Q: What does PBEsol+D3 give for antifluorite Mg2C?
A: The cell volume per atom is 13.3 Å³/atom.

Q: What does EAM (force field) give for Au3Pd3Mo2 in Pmmm, #47 (1 + 1 superlattice)?
A: The cell volume per atom is 16.4 Å³/atom.

Q: What does PET-OMat-S (machine-learned potential) give for Bi2InCu2Ag in P-4m2, #115?
A: The incompressibility is 59 GPa.

Q: What does PET-MAD-S 1.6 (machine-learned potential) give for TiB in Pnma, #62?
A: The cell volume per atom is 10.6 Å³/atom.
Experiment gives it a volume of 10.67 Å³/atom (diffraction).